Task: estimate the r2SCAN result for K3TlO3 (P21/c, no. 14).
Answer: D_calc 4.21 g cm⁻³, formation energy with respect to competing phases 28 meV atom⁻¹ and atomisation energy per atom 3.09 eV per atom

Task: estimate the r2SCAN result for Li3SCl (P63mc, no. 186).
Answer: volume per atom 18 Å^3/atom

Task: estimate the r2SCAN result for RhPS (Pca21, no. 29).
Answer: E_f -0.9 eV per atom

Q: What does HSE06 give for CsAgPO4 (Cmme, no. 67)?
A: The theoretical band gap Eg is 2.0 eV.

Q: What does r2SCAN give for La4Mn3O12 (Im-3m, no. 229)?
A: The maximum local magnetic moment is 2.30 μB, the Js is 0.00 T and the E(lowest non-FM order) − E(FM) is -31 meV per magnetic atom.

Task: estimate the r2SCAN result for high-temperature monoclinic BiPO4.
Answer: bulk modulus B0 61 GPa
Experiment gives BiPO4 (monazite-type monoclinic (phase II), P21/c) a bulk modulus of 101 GPa (300 K, high-pressure powder XRD).

Task: estimate the r2SCAN result for Mg3IrO6 (R-3, no. 148).
Answer: D_calc 5.54 g cm⁻³ and atomisation energy per atom 5.00 eV per atom

Q: What does r2SCAN give for Ti2CuSb3 (P-4m2)?
A: The E_f is -0.3 eV per atom.